Benchmark for CaZnSn (P63mc)

### Lattice constant c
| source | value | notes |
|---|---|---|
| DFT (r2SCAN) | 7.577 Å | calculated |
| expt. | 7.628 Å | diffraction |

### Volume
| source | value | notes |
|---|---|---|
| hybrid DFT (HSE06) | 23.94 Å³/atom | calculated |
| MS2 | 23.18 Å³/atom | calculated |
| DFT-LDA | 21.86 Å³/atom | calculated |
| r²SCAN+rVV10 | 23.22 Å³/atom | calculated |
| DFT (PBEsol) | 22.82 Å³/atom | calculated |
| DFT (PBE) | 24.13 Å³/atom | calculated |
| DFT (r2SCAN) | 23.59 Å³/atom | calculated |
| PET-MAD-S 1.6 (machine-learned potential) | 23.68 Å³/atom | calculated |
| PET-OMAD-S (machine-learned potential) | 22.77 Å³/atom | calculated |
| OFR2 | 22.86 Å³/atom | calculated |
| expt. | 23.86 Å³/atom | diffraction |

### Lattice constant a
| source | value | notes |
|---|---|---|
| DFT (r2SCAN) | 4.644 Å | calculated |
| expt. | 4.655 Å | diffraction |